Simulation summary

Q: What does DFT (r2SCAN) give for GdCr2Ge2 in I4/mmm, #139?
A: The volume is 18.3 Å³/atom.

Task: estimate the SevenNet-l3i5 (machine-learned potential) result for Ti2TeSe in P-6m2.
Answer: volume 19.3 Å³/atom

Q: What does DFT (PBEsol) give for chalcopyrite AgAlTe2 ((100) biaxial strain, ε = +3%)?
A: The volume is 30.4 Å³/atom.
In the lab, unstrained AgAlTe2 (I-42d) shows a volume of 29.31 Å³/atom (diffraction).

Q: What does hybrid DFT (HSE06) give for Cu2ZnSiS3Te in P1, #1 (remark: doubtful: it includes the strain energy of another functional's geometry)?
A: The energy relative to the Cm order with 50% unlike pairs is 7.984 meV/atom.

Q: What does DFT (r2SCAN) give for moganite (SiO2) in C2/c, #15 ((010) biaxial strain, ε = -0.8%)?
A: The longest distance from O to its first shell of neighbours is 1.622 Å and the strain normal to the (010) plane is 0.019 %.

Task: estimate the DFT (PBEsol) result for Au2SiSTe2 in I4mm, #107.
Answer: density 8.778 g/cm³, mean distance to the nearest neighbour 2.551 Å, lattice constant a 3.832 Å, lattice constant c 18.27 Å and mean distance from the Au site to its first shell of neighbours 2.773 Å

Task: estimate the SCAN result for KIrS2 in P63/mmc, #194.
Answer: formation energy -0.86 eV/atom

Q: What does DFT (PBEsol) give for SnSi8C in R3m, #160?
A: The elastic constant C33 is 204.6 GPa, the elastic constant C44 is 44.83 GPa, the Poisson's ratio (Hill average) is 0.289, the Vickers hardness (empirical estimate) is 6.560 GPa, the longitudinal speed of sound in a polycrystal is 6.897 km/s and the transverse speed of sound in a polycrystal is 3.759 km/s.